DFT results

Co2Cu5 (R-3m) by MACE-MPA-0 (machine-learned potential) (remark: without LO-TO splitting) → highest-frequency Γ mode without LO–TO splitting 237 1/cm
tantalum ruthenium germanide (TaRu3Ge2) (P4/mmm, #123), (101) surface plane, thickness t = 11.4 Å by rev-vdW-DF2 → calculated band gap 0.0 eV
uranium silicide (USi3) (Pm-3m, #221) by DFT-HSE06 → calculated band gap 0.0 eV [experiment: band gap 0 eV (a metal, no gap)]
Pb5SSe2Te2 (Imm2) by DFT (LDA) (remark: doubtful) → CBM effective mass 0.14 m₀
AgNCO (P21/m), Mn substituting for Ag, 1 in 8 by HSE06+D3(BJ) → calculated largest energy gap near the Fermi level 2.102 eV, calculated E_LUMO − E_HOMO 1.775 eV, total spin magnetic moment of the cell 4 μB, maximum local spin moment 3.714 μB
Au-Cu-Sn compound AuCu4Sn3 (Pmm2, #25) by SOGGA → average DOS within approximately ±0.4 eV of the Fermi level 0.408 states/eV per atom
I2 S2 Zr1 (P-1, #2), neutral S monovacancy (V_{S}) (site 1 of 2), simulation box of 30 atoms by evGW0@r2SCAN → calculated largest energy gap near the Fermi level 2.653 eV, calculated E_LUMO − E_HOMO 2.653 eV
barium zirconium oxide (BaZrO3) (I4/mcm, #140), Mg atom occupying a Zr lattice site (Mg_{Zr}), substituted fraction x = 1/8 by DFT-r2SCAN (remark: doubtful: it includes the strain energy of another functional's geometry) → substitutional energy 7.9 eV
strontium telluride (Sr4Te3) (R-3m, #166), (10-11) surface plane, thickness t = 11.9 Å by DFT (LDA) (remark: doubtful: it includes the strain energy of another functional's geometry) → specific surface energy 0.8 J/m²
lanthanum palladium germanide (La2PdGe2) (C2/m, #12), Ni atom occupying a Pd lattice site (Ni_{Pd}), substituted fraction x = 1/6 by r2SCAN+rVV10 (remark: doubtful: it includes the strain energy of another functional's geometry) → substitutional energy 0.9 eV
RhPt4Pd7 (P-3m1), Zn substituting for Pd (site 4 of 4), 3.57% Zn by DFT-r2SCAN → a 2.755 Å, c 27.15 Å, mean dopant-site bond length (CN = 12) 2.747 Å, relative change in volume per atom -0.282 %
SrCa2Ir (Cmcm), (001) surface, 13.8 Å film by r2SCAN+SOC → workfunction 2.8 eV
Zr3Ni (Cmcm), (100) surface, 8.0 Å film by HSEsol → workfunction 3.3 eV
O1 Sb1 Y1 Zn1 (P4/nmm, #129) by MACE-MPA-0 (machine-learned potential) → arithmetic mean of the Voigt and Reuss shear moduli 22.02 GPa, E_VRH 60.35 GPa, elastic stiffness coefficient c11 123.5 GPa, elastic stiffness coefficient c12 64.12 GPa, elastic stiffness coefficient c13 56.40 GPa, elastic stiffness coefficient c33 101.7 GPa
calcium yttrium scandium selenide (CaYSc2Se4) (P2/m, #10), Pb atom occupying a Ca lattice site (Pb_{Ca}), substituted fraction x = 1/4 by vdW-DF3-opt1 → average DOS within approximately ±0.4 eV of the Fermi level 0.564 states/eV per atom
CaCuAs (I41md) by DFT (LDA) (remark: doubtful: it includes the strain energy of another functional's geometry) → enthalpy of formation -0.8 eV atom⁻¹
O6 Pb1 Ru1 Te1 (P312, #149) by DFT-PBEsol → arithmetic mean of the Voigt and Reuss shear moduli 44.41 GPa, E_VRH 116.1 GPa, elastic stiffness coefficient c11 220.5 GPa, elastic stiffness coefficient c12 114.8 GPa, elastic stiffness coefficient c13 59.88 GPa, elastic stiffness coefficient c33 98.70 GPa
chalcopyrite CuAlSe2, Hg atom occupying an Al lattice site (Hg_{Al}), substituted fraction x = 1/8 by DFT-PBEsol → substitutional energy 1.9 eV
lanthanum ruthenium phosphide (LaRu2P2) (I4/mmm, #139) by DFT-r2SCAN → average DOS within approximately ±0.2 eV of the Fermi level 0.461 states/eV per atom
potassium magnesium cadmium arsenide (KMg2Cd2As3) (R-3m, #166), (11-20) surface plane, thickness t = 11.0 Å by SOGGA (remark: doubtful: it includes the strain energy of another functional's geometry) → specific surface energy 0.5 J/m²
ordered CuAl0.5Ga0.5Br4 (C2, #5) by revM06 → E_onset (α = 10 μm⁻¹) 5.964 eV, reflectance (589 nm) 8.427 %, real refractive index (589 nm) 1.818, Im(ñ) at 589 nm 0.000, real refractive index (193 nm) 2.005, Im(ñ) at 193 nm 0.239
niobium palladium silicide (NbPd5Si) (Cmmm, #65) by DFT-r2SCAN → atomic volume 15 Å³/atom
Ag-Cu-Al compound AgCu3Al12 (Fmmm, #69), Pd atom occupying a Cu lattice site (Pd_{Cu}) (next to 4 Ag and 8 Al), substituted fraction x = 1/6 by DFT-r2SCAN → a 5.588 Å, lattice constant b 5.592 Å, c 30.89 Å, mean dopant-site bond length (CN = 12) 2.756 Å, relative change in volume per atom 0.446 %
enargite-type Cu3PS4 by DFT-HSE06 → calculated largest energy gap near the Fermi level 2.243 eV, calculated E_LUMO − E_HOMO 2.243 eV